Calculated properties

Crystal & Space group & System & Theory & Remark & Result & lab value \\
\hline
Fe3CoNi8 & P2/m & - & DFT (PBE) & - & density of states within about 0.4 eV of the Fermi level 0.815 states/eV per atom; spin polarisation near the Fermi level -56.08 %; largest spin moment on one atom 2.896 μB & - \\
orthorhombic PdNi$_{2}$ & Immm & alternating spin-up and spin-down (010) planes & DFT (PBEsol) & doubtful & density of states within about 0.4 eV of the Fermi level 2.079 states/eV per atom & - \\
CaPb3I8 & - & sheet, +3% biaxial strain in its plane & PET-MAD-S 1.6 (machine-learned potential) & - & lowest optical phonon at the zone centre (negative if imaginary) 22.44 cm⁻¹ & - \\
tetragonal ordered HgS$_{0.6}$Se$_{0.4}$ & I$\bar{4}$m2 & - & PET-OMAD-S (machine-learned potential) & - & bulk modulus 54 GPa & - \\
rhombohedral ordered SnS$_{1.25}$Se$_{0.75}$ & R3m & under uniaxial strain of -2.25% in the [1$\bar{1}$00] direction & r2SCAN meta-GGA & - & hole mass (harmonic mean over directions) 0.641 m_e; energy relative to the unstrained cell 3.059 meV/atom; uniaxial stress, positive in tension -1.700 GPa & - \\
trigonal ordered CdS$_{0.5}$Te$_{0.5}$ & P3m1 & - & HSEsol & - & theoretical band gap 0.83 eV & - \\
tetragonal Sr$_{2}$ZrTiO$_{6}$ & P4/mmm & - & DFT (PBEsol) & - & shear modulus (Hill average) 104.0 GPa; Young's modulus (Hill average) 260.1 GPa; elastic constant C11 310.1 GPa; elastic constant C12 127.4 GPa; elastic constant C13 87.69 GPa & - \\
palladium & - & - & DFT (PBE) & - & volume 15.3 Å³ per atom & volume 14.75 Å³/atom (diffraction) \\
SnPtS4 & C2/m & +2% biaxial strain in the (100) plane, other dimensions held & PBE+D3(BJ) & - & mean distance to the nearest neighbour 2.441 Å; shortest distance from S to its first shell of neighbours 2.402 Å; longest distance from S to its first shell of neighbours 2.605 Å & - \\
niobium & - & - & DFT (PBE) & - & density of states within about 0.2 eV of the Fermi level 1.481 states/eV per atom; mean Fermi velocity 5.730 10⁵ m/s & - \\
AuCuSn2 & P-3m1 & - & PET-OMAD-S (machine-learned potential) & - & bulk modulus 85 GPa & - \\
rhombohedral lead metasilicate & R32 & - & DFT (PBE) & - & electron effective mass 0.35 electron masses & - \\
monoclinic Al$_{8}$C$_{3}$Si$_{3}$ & Cm & ε$_{biax}$ = +1% in the (001) plane & MACE-MPA-0 (machine-learned potential) & - & volume 15.1 Å³ per atom & - \\
orthorhombic SrCr$_{2}$Sn$_{3}$ & P2$_{1}$2$_{1}$2 & - & DFT (PBE) & - & volume 25.0 Å³ per atom & - \\
orthorhombic InAuO & Cmme & - & DFT-LDA & - & density 9.612 g/cm³; mean distance to the nearest neighbour 2.100 Å; lattice constant a 6.101 Å; lattice constant b 8.448 Å; lattice constant c 4.395 Å; mean distance from the Au site to its 2 nearest neighbours 2.002 Å & - \\
Mg3ZnO4 & Pm-3m & - & HSEsol & - & theoretical smallest direct gap 5.163 eV & - \\
monoclinic Sb$_{4}$Se$_{3}$SI$_{4}$ & Pm & under uniaxial strain of -1% in the [100] direction & PBE+D3(BJ) & - & lattice constant a 8.501 Å; lattice constant b 4.100 Å; lattice constant c 10.36 Å; density 5.809 g/cm³; mean distance to the nearest neighbour 2.793 Å; shortest distance from Se to its first shell of neighbours 2.641 Å & - \\
B1 sodium iodide & - & under uniaxial strain of -3% in the [111] direction & GW (G0W0 from LDA) & - & theoretical smallest direct gap 5.519 eV & unstrained NaI (Fm-3m): band gap 5.9 eV \\
tetragonal cadmium diphosphide & I4$_{1}$22 & - & WC & - & hole mass (harmonic mean over directions) 0.546 m_e & - \\
NbRu2IrO8 & Cmm2 & - & revTPSS & doubtful: it includes the strain energy of another functional's geometry & formation energy -1.23 eV per atom & - \\
monoclinic GeSi$_{2}$ & Cm & P = 2 GPa & DFT (PBE) & - & volume 21.0 Å³ per atom & - \\
trigonal carbon dioxide & P3$_{2}$21 & - & PET-OMat-S (machine-learned potential) & - & energy relative to the P41212 structure 98.21 meV/atom & - \\
tetragonal MoWO$_{5}$ & I4mm & - & DFT (PBE) & - & volume 17.8 Å³ per atom & - \\
orthorhombic Ti$_{3}$NiSi$_{8}$ & Cmmm & - & PET-OMat-S (machine-learned potential) & - & shear modulus (Hill average) 79.67 GPa; Young's modulus (Hill average) 195.8 GPa; Poisson's ratio (Hill average) 0.229; longitudinal speed of sound in a polycrystal 7.767 km/s; transverse speed of sound in a polycrystal 4.604 km/s; elastic Debye temperature 606.0 K & - \\